Simulation summary

- Cu3SbS4 (P-43m): r2SCAN ΔHf -0.32 eV per atom [experimental value: Cu3SbS4 (I-42m): formation enthalpy -248 kJ/mol (powder, 298 K, EMF)]
- LiYF4 (I41/a), (001) surface, 8.0 Å film: HISS computed bandgap 10.00 eV [experimental value: bulk LiYF4 (I41/a): optical gap 10.7 eV (single crystal, reflection spectra)]
- Hf6FeGe2 (P31m), neutral interstitial Hf, supercell of 27 atoms: optPBE-vdW DOS near EF (about ±0.4 eV) 0.849 states/eV per atom
- Li2YO6I (R-3): PBEsol (remark: doubtful) harmonic mean of the directional hole effective masses 2.611 m_0
- Pt3Ni4 (Immm): PBEsol DOS near EF (about ±0.2 eV) 1.450 states/eV per atom, spin polarisation of the electronic states near the Fermi level -57.55 %, G_Hill 103.4 GPa, modulus of elasticity (Hill average) 272.6 GPa, largest on-site spin moment 0.727 μB, polycrystalline Poisson's ratio ν (Hill average) 0.318
- VW (Cmmm), (100) slab, 10.7 Å thick film: PBEsol specific surface energy 3.80 J/m²
- ZnBi2MnO6 (R3), Al at the Zn position, site fraction 1/4: r2SCAN+rVV10 substitution energy E_sub -3.60 eV
- Sr6AlGaO2 (Fm-3m): r2SCAN DOS near EF (about ±0.4 eV) 0.662 states/eV per atom, G_Hill 22.48 GPa, modulus of elasticity (Hill average) 57.53 GPa, polycrystalline Poisson's ratio ν (Hill average) 0.279, vL (polycrystal) 4.289 km/s, polycrystalline transverse sound velocity 2.373 km/s
- Rb2CaSn2Se4 (C2/m), (010) slab, 8.3 Å thick film: HSE06 computed bandgap 1.76 eV
- Co2Pt (I4/mmm), neutral C interstitial, 27-atom cell: r2SCAN DOS near EF (about ±0.4 eV) 0.837 states/eV per atom, spin polarisation of the electronic states near the Fermi level -60.93 %, total spin magnetic moment of the cell 35.26 μB, largest on-site spin moment 1.998 μB
- Lu2V2SeO7 (P1), two dopants in close proximity: HSE06 computed largest eigenvalue gap in the neighborhood of the Fermi level 2.535 eV, computed energy separation between the highest filled and lowest empty states 2.535 eV, total spin magnetic moment of the cell 2 μB, largest on-site spin moment 0.781 μB, pair binding energy (negative = bound) -2.585 eV
- TaCrMo4 (P2/m): PBEsol volume per atom 15.0 Å³ per atom
- Ca3Ni2Sn4 (C2/m), (010) slab, 9.1 Å thick film: BEEF-vdW (remark: doubtful: it includes the strain energy of another functional's geometry) specific surface energy 0.75 J/m²
- Nb6Mn3O11 (P-3m1), neutral O vacancy (next to 2 Mn and 2 Nb), 40-atom cell: r2SCAN+rVV10 (remark: not the ground state) total spin magnetic moment of the cell 30 μB, largest on-site spin moment 4.357 μB
- PdNiIn4 (Fmmm), Pb at the In position, site fraction 1/16: PBEsol substitution energy E_sub 0.44 eV
- U2PtC2 (I4/mmm), (110) slab, 4.9 Å thick film: PBEsol average nearest-neighbour interatomic distance 2.148 Å, film thickness (nucleus to nucleus) 2.524 Å, min. internuclear distance 2.091 Å